formula  space group  case  measured  method  calculated band gap [eV]
fcc Cu  -  at 3 GPa  Cu (Fm-3m) at ambient pressure: band gap 0 eV (a metal, no gap)  PBE  0.0
rocksalt CaTe  -  -1% biaxial strain in the (001) plane  unstrained CaTe (Fm-3m): optical gap 4.1 eV  PBE+D3(BJ)  1.4
C  Fd-3m  +0.8% biaxial strain in the (001) plane  unstrained C (diamond, Fd-3m): band gap 5.5 eV (300 K)  PBE0  5.8
Ba1 Mg2 Sb2  P-3m1  -1.6% biaxial strain in the (0001) plane  -  HSE06@PBE  1.4
Ag2 Au1 Cd1  P-3m1  -  -  PBEsol+D3(BJ)  0.0
3R-CuAlO$_{2}$  -  at 4 GPa  -  PBEsol  2.0
ZnSiN2  R3m  -  -  PBEsol+D3(BJ)  0.7
In1 S2 Ta1  P-6m2  -  -  r2SCAN  0.0
AlBAs2  R3m  -  -  HSE06@PBE  1.1
In2PAs  P-4m2  on the lattice of In2PSb  -  HSEsol  0.2
Li2Se  Fm-3m  on the lattice of Li2S  -  LDA  3.7
RbLuSe2  R-3m  on the lattice of RbLuS2  -  r2SCAN  1.9
In1 N2 Sc1  R3m  -  -  GW (G0W0@PBE)  2.0
tetragonal LaC$_{2}$  -  +2% biaxial strain in the (001) plane, other dimensions held  unstrained LaC2 (I4/mmm): band gap 0 eV (a metal, no gap)  rev-vdW-DF2  0.0
S1 Te1 Zn2  P-4m2  +3% biaxial strain in the (001) plane  unstrained ZnS0.5Te0.5 (alloy): band gap 2.36 eV  HSEsol  1.9
L10 TiGa  P4/mmm  -  -  r2SCAN  0.0